Computed values

1. AuCu3-type YIn3 (Pm-3m, cubic), -3% biaxial strain parallel to (001): PBE density of states within about 0.2 eV of the Fermi energy 0.481 states/eV per atom, strain energy 21.31 meV atom⁻¹, average in-plane stress (σ_xx + σ_yy)/2 (tensile > 0) -3.679 GPa
2. Pd (palladium) (Fm-3m, cubic), +0.75% biaxial strain parallel to (001): PBE density of states within about 0.2 eV of the Fermi energy 2.128 states/eV per atom, mean carrier speed at the Fermi energy 2.927 10⁵ m/s, free-carrier plasma energy averaged over all directions 7.422 eV, unscreened plasma energy in the basal plane 7.410 eV, intraband plasma energy for polarisation parallel to the c axis 7.446 eV, orientation-averaged ρλ product 4.071 10⁻¹⁶ Ω m² [observed: unstrained Pd (Fm-3m): plasma energy = 5.46 eV (Drude fit by eye to infrared optical constants)]